Simulation summary

Na$_{2}$Mn$_{3}$AsO$_{8}$ [R$\bar{3}$m, no. 166]
functional: PBE+U
magnetic moment: 0.00 μB/atom

tetragonal BaTiO$_{3}$, biaxially strained by +1.6% in the (110) plane
functional: PBEsol0
calculated band gap: 3.90 eV
lab value: unstrained BaTiO3 (tetragonal, P4mm): band gap 3.3 eV

Nb$_{2}$Mo$_{2}$CN$_{3}$ [P2/m, no. 10], uniaxially strained by +2% along [010], zero transverse strain
functional: GGA-PBE
density of states within about 0.2 eV of the Fermi level: 0.281 states/eV per atom
energy relative to the unstrained cell: 7.302 meV/atom
uniaxial stress, positive in tension: 11.27 GPa

InS [Fm$\bar{3}$m, no. 225]
functional: revPBE+D3(BJ)
calculated band gap: 0.00 eV
lab value: InS (orthorhombic, Pnnm): band gap 2.11 eV (single crystal, 10 K, optical absorption)

In$_{2}$GaAlS$_{6}$ [R3, no. 146]
functional: PBE0@PBE
calculated band gap: 2.59 eV

Mn$_{3}$Sn$_{2}$Ge$_{3}$As$_{6}$ [I$\bar{4}$, no. 82]
functional: GGA-PBE
formation energy: 0.07 eV/atom

GeSiN$_{2}$O [P2$_{1}$, no. 4], biaxially strained by -0.75% in the (010) plane
functional: HSE06@PBE
calculated smallest direct gap: 5.535 eV

Ba2BiTaO6 [R-3]
functional: MACE-MPA-0+D3(BJ) (machine-learned potential)
lowest optical phonon at the zone centre (negative if imaginary): 31.07 cm⁻¹

RuPtGeSi [P4mm, no. 99]
functional: GGA-PBE
formation energy: -0.29 eV/atom

AuScZn2 [Fm-3m]
functional: vdW-DF-cx
volume: 15.9 Å³/atom

zincblende CdSe, biaxially strained by +1.5% in the (111) plane
functional: PET-OMat-S (machine-learned potential)
lowest optical phonon at the zone centre (negative if imaginary): 148.6 cm⁻¹

Ga7P2As5 [R3m]
functional: r²SCAN
calculated band gap: 1.24 eV

Na3ScAs2 [Cmmm], at 4 GPa
functional: GGA-PBEsol
density of states within about 0.2 eV of the Fermi level: 0.325 states/eV per atom

BiSbAs$_{2}$O$_{10}$ [P$\bar{1}$, no. 2], biaxially strained by +2% in the (100) plane
functional: GGA-PBE
volume: 15.3 Å³/atom

NaBiNb$_{2}$O$_{6}$ [P4mm, no. 99]
functional: MACE-MPA-0 (machine-learned potential)
elastic constant C11: 183.9 GPa
elastic constant C12: 107.2 GPa
elastic constant C13: 84.89 GPa
elastic constant C33: 230.6 GPa
elastic constant C44: 24.05 GPa

PdNi$_{6}$ [R$\bar{3}$, no. 148]
functional: MEAM (force field)
lowest optical phonon at the zone centre (negative if imaginary): 171.2 cm⁻¹

ordered Ge$_{0.25}$Si$_{0.75}$ [P3m1, no. 156]
functional: GGA-PBEsol
hole mass (harmonic mean over directions): 0.198 m_e

TaSe$_{2}$, two-dimensional (2D) nanosheet, uniaxial strain ε$_{xx}$ = +0.75%, x ∥ shortest lattice vector
functional: GGA-PBEsol
calculated band gap: 0.00 eV

fluorite-type Al$_{2}$Cu
functional: DFT-LDA
volume: 15.2 Å³/atom
lab value: Al2Cu (I4/mcm): volume 14.96 Å³/atom (diffraction)

NbV$_{3}$O$_{8}$ [Cmmm, no. 65], strained +2.25% in shear between [001] and [010]
functional: MACE-MPA-0 (machine-learned potential)
energy relative to the unstrained cell: 1.441 meV/atom
shear stress: 1.875 GPa

SrPbCl$_{4}$ [P4/nmm, no. 129]
functional: r2SCAN+D3(BJ)
density: 4.460 g/cm³
mean distance to the nearest neighbour: 2.823 Å
lattice constant a: 5.422 Å
lattice constant c: 11.06 Å
mean distance from the Cl site to its first shell of neighbours: 3.264 Å

Ba$_{2}$ZrTiO$_{6}$ [P4/mmm, no. 123], uniaxial strain ε = +2% along [110]
functional: rigid-ion Morse (force field)
volume: 14.0 Å³/atom

NbTiN$_{2}$ [C2, no. 5]
functional: GGA-PBE
density of states within about 0.4 eV of the Fermi level: 0.431 states/eV per atom

Ba$_{2}$HfPbO$_{6}$ [P4/mmm, no. 123]
functional: MACE-MPA-0 (machine-learned potential)
shear modulus (Hill average): 71.14 GPa
Young's modulus (Hill average): 179.8 GPa

PtNiGe [Pm, no. 6], biaxially strained by +1.6% in the (010) plane
functional: PET-OMat-S (machine-learned potential)
energy relative to the unstrained cell: 1.906 meV/atom
mean in-plane stress, positive in tension: 1.062 GPa

WSSe, two-dimensional (2D) nanosheet
functional: HSEsol
remark: doubtful
electron affinity: 3.34 eV

HfZr$_{2}$GeO$_{8}$ [Amm2, no. 38]
functional: r²SCAN
volume: 11.0 Å³/atom

Ag$_{2}$Cu$_{2}$Al [R3m, no. 160], biaxially strained by -0.8% in the (0001) plane
functional: GGA-PBEsol
volume: 14.3 Å³/atom

GeSnO$_{3}$ [Pm$\bar{3}$m, no. 221]
functional: PET-OMat-S (machine-learned potential)
lowest optical phonon at the zone centre (negative if imaginary): -234.1 cm⁻¹

GeBr$_{4}$ [P$\bar{4}$3m, no. 215], biaxially strained by +4.5% in the (001) plane
functional: r2SCAN+D3(BJ)
energy relative to the unstrained cell: 3.560 meV/atom
mean in-plane stress, positive in tension: 0.338 GPa

Fe$_{3}$Sn [Fm$\bar{3}$m, no. 225]
functional: GGA-PBEsol
elastic constant C12: 163.7 GPa
elastic constant C44: 111.5 GPa
largest spin moment on one atom: 2.555 μB
Drude plasma energy (mean over directions): 5.164 eV
resistivity times mean free path, ρλ (mean over directions): 8.274 10⁻¹⁶ Ω m²
Poisson's ratio (Hill average): 0.368
lab value: Fe3Sn (D0_19, P63/mmc): ordered moment 2.27 μB (for Fe, 77 K)

K$_{2}$SbNbO$_{6}$ [P4/mmm, no. 123]
functional: PET-OMat-S (machine-learned potential)
volume: 13.2 Å³/atom